Calculated properties

compound; space group; system; method; remark; result; expt.
Ga2AlAs3; Imm2; uniaxial strain ∥ [010]: +3%; GW (G0W0@PBE); -; calculated minimum direct band gap 1.467 eV; -
Sb; Im-3m; -; PET-OMAD-S (machine-learned potential); -; volume per atom 25.9 Å³ per atom; Sb (R-3m): volume 30.20 Å³/atom (diffraction)
C14 TiZn2; -; -1.5% biaxial strain parallel to (0001); PET-OMat-S (machine-learned potential); -; volume per atom 14.9 Å³ per atom; unstrained TiZn2 (P63/mmc): volume 15.19 Å³/atom (diffraction)
Pt3Ag; Cmmm; -1.5% uniaxial strain along [001], other dimensions held; GGA-PBEsol; -; calculated band-gap energy 0.00 eV; -
zinc-blende BP; F-43m; +3% uniaxial strain along [111]; GGA-PBE; -; "a-axis lattice constant 4.587 Å; ρ_calc 2.877 g/cm³; ⟨dNN⟩ 1.976 Å; smallest first-neighbour distance of boron 1.976 Å; first-shell B bond distance (max.) 2.018 Å; mean transverse normal strain -0.230 %"; "unstrained BP (cubic, F-43m): density 2.97 g/cm³ (theoretical density); unstrained BP (zincblende, F-43m): a = 4.538 Å (298 K)"
Co2RhNiP2; P-62m; -1% uniaxial strain along [0001]; GGA-PBE; -; volume per atom 11.6 Å³ per atom; -
AlB5N5P; P3m1; -; r²SCAN+D3(BJ); -; volume per atom 9.2 Å³ per atom; -
anatase titanium dioxide; I4_1/amd; at a pressure of 2 GPa; GGA-PBEsol; without LO-TO splitting; highest phonon wavenumber at q = 0 (without LO–TO splitting) 629 1/cm; TiO2 (anatase, I41/amd) at ambient pressure: highest zone-centre phonon 639 cm⁻¹ (powder, Raman)